DFT results

[r2SCAN+U+rVV10] FeCoHoCl7 (C2, no. 5): density = 3.88 g/cm3, formation energy with respect to competing phases = 9 meV/atom
[r2SCAN+U] In2NiO4 (Imma, no. 74): bulk modulus K = 168 GPa
[DFT (r2SCAN)] PtCo2Ge (I-4m2, no. 119): bulk modulus K = 176 GPa
[DFT (r2SCAN)] MnFe2Sb3 (P63/mcm): enthalpy of formation = 0.02 eV atom⁻¹
[hybrid DFT (HSE06)] 8H-SiC (P63mc): total magnetic moment per atom = 0.00 μ_B/atom
[DFT (r2SCAN)] ThC (Cm, no. 8): mean atomic volume = 19.2 Å3/atom; vs experiment: ThC (Fm-3m): volume 24.46 Å³/atom (diffraction)
[DFT (r2SCAN)] XA-type AlFeV2: mean atomic volume = 13.1 Å3/atom
[DFT (r2SCAN)] Pd6Fe (C2/m, no. 12): total magnetic moment per atom = 0.77 μ_B/atom